We ran GGA-PBEsol on chalcopyrite CuGaTe₂ and found that its C13 is 44.55 GPa, its C33 is 78.39 GPa, its C44 is 35.50 GPa, its Poisson's ratio νH in the Hill approximation is 0.295, its polycrystalline longitudinal sound velocity is 3.902 km/s and its polycrystalline transverse sound velocity is 2.102 km/s. In experiments on it, the longitudinal speed of sound is 3.98 km/s (roughly, by ultrasonic pulses) and the transverse speed of sound is 2.12 km/s (by ultrasonic pulses).

When ZrVC2 (P4/mmm) is calculated with GGA-PBEsol, the C13 is 108.6 GPa, the C33 is 575.7 GPa, the C44 is 162.2 GPa, the Poisson's ratio νH in the Hill approximation is 0.215, the polycrystalline longitudinal sound velocity is 8.862 km/s and the polycrystalline transverse sound velocity is 5.337 km/s.

When trigonal AgCuTi (P3m1) is calculated with r²SCAN, the C13 is 95.27 GPa, the C33 is 191.8 GPa, the C44 is 38.38 GPa, the Drude plasma energy ħω_p averaged over directions is 4.580 eV, the unscreened plasma energy in the basal plane is 5.140 eV and the unscreened plasma frequency along c is 3.176 eV.

We ran GGA-PBEsol on tetragonal TiNbRu₂ (P4/mmm) and found that its C13 is 198.0 GPa, its C33 is 341.6 GPa, its C44 is 92.88 GPa, its Drude plasma energy ħω_p averaged over directions is 4.859 eV, its unscreened plasma energy in the basal plane is 5.199 eV and its unscreened plasma frequency along c is 4.096 eV.

When trigonal ordered Mg₀.₅Zn₀.₅Se (P3m1) is calculated with GGA-PBEsol, the C13 is 37.24 GPa, the C33 is 96.50 GPa, the C44 is 15.25 GPa, the Poisson's ratio νH in the Hill approximation is 0.346, the polycrystalline longitudinal sound velocity is 4.354 km/s and the polycrystalline transverse sound velocity is 2.113 km/s.

We ran GGA-PBEsol on trigonal NiCuAl (P3m1) and found that its C13 is 95.80 GPa, its C33 is 301.1 GPa, its C44 is 58.00 GPa, its Poisson's ratio νH in the Hill approximation is 0.328, its polycrystalline longitudinal sound velocity is 5.774 km/s and its polycrystalline transverse sound velocity is 2.923 km/s.

We ran r²SCAN on tetragonal TiW₂ (I4/mmm) and found that its C13 is 162.0 GPa, its C33 is 333.8 GPa, its C44 is 30.36 GPa, its Drude plasma energy ħω_p averaged over directions is 6.097 eV, its unscreened plasma energy in the basal plane is 6.806 eV and its unscreened plasma frequency along c is 4.344 eV.

We ran GGA-PBEsol on rhombohedral Al₄C₃ (under 5 GPa pressure) and found that its C13 is 65.59 GPa, its C33 is 405.1 GPa, its C44 is 107.9 GPa, its Poisson's ratio νH in the Hill approximation is 0.235, its polycrystalline longitudinal sound velocity is 10.60 km/s and its polycrystalline transverse sound velocity is 6.239 km/s.

We ran revPBE on trigonal AgCuSn₂ (P3̄m1) and found that its C13 is 41.62 GPa, its C33 is 92.87 GPa, its C44 is 31.50 GPa, its Poisson's ratio νH in the Hill approximation is 0.337, its polycrystalline longitudinal sound velocity is 3.401 km/s and its polycrystalline transverse sound velocity is 1.686 km/s.

When tetragonal TiTaW₂ (P4mm) is calculated with GGA-PBEsol, the C13 is 165.1 GPa, the C33 is 291.1 GPa, the C44 is 71.28 GPa, the Drude plasma energy ħω_p averaged over directions is 6.758 eV, the unscreened plasma energy in the basal plane is 7.138 eV and the unscreened plasma frequency along c is 5.927 eV.

When RuAu (P-6m2) is calculated with r²SCAN, the C13 is 169.0 GPa, the C33 is 309.0 GPa, the C44 is 48.85 GPa, the Drude plasma energy ħω_p averaged over directions is 6.476 eV, the unscreened plasma energy in the basal plane is 6.326 eV and the unscreened plasma frequency along c is 6.766 eV.

When rhombohedral AlTaC₂ (R3̄m) is calculated with GGA-PBEsol, the C13 is 133.6 GPa, the C33 is 468.5 GPa, the C44 is 102.0 GPa, the Drude plasma energy ħω_p averaged over directions is 4.958 eV, the unscreened plasma energy in the basal plane is 5.093 eV and the unscreened plasma frequency along c is 4.677 eV.

We ran GGA-PBEsol on tetragonal TaIrNiAl (P4mm) and found that its C13 is 174.8 GPa, its C33 is 337.0 GPa, its C44 is 143.1 GPa, its Drude plasma energy ħω_p averaged over directions is 5.338 eV, its unscreened plasma energy in the basal plane is 5.620 eV and its orientation-averaged ρλ product is 9.426 10⁻¹⁶ Ω m².

We ran GGA-PBEsol on B11 ZrAg (P4/nmm) and found that its C13 is 100.3 GPa, its C33 is 163.2 GPa, its C44 is 77.78 GPa, its Poisson's ratio νH in the Hill approximation is 0.308, its polycrystalline longitudinal sound velocity is 4.752 km/s and its polycrystalline transverse sound velocity is 2.502 km/s.

When hexagonal InPd₂Sb (P6̄m2) is calculated with GGA-PBEsol, the C13 is 95.31 GPa, the C33 is 186.4 GPa, the C44 is 63.29 GPa, the Drude plasma energy ħω_p averaged over directions is 6.516 eV, the unscreened plasma energy in the basal plane is 7.302 eV and the unscreened plasma frequency along c is 4.551 eV.

We ran GGA-PBEsol on trigonal ZrSiC₂ (P3m1) and found that its C13 is 132.0 GPa, its C33 is 226.4 GPa, its C44 is 32.36 GPa, its Poisson's ratio νH in the Hill approximation is 0.357, its polycrystalline longitudinal sound velocity is 7.200 km/s and its polycrystalline transverse sound velocity is 3.394 km/s.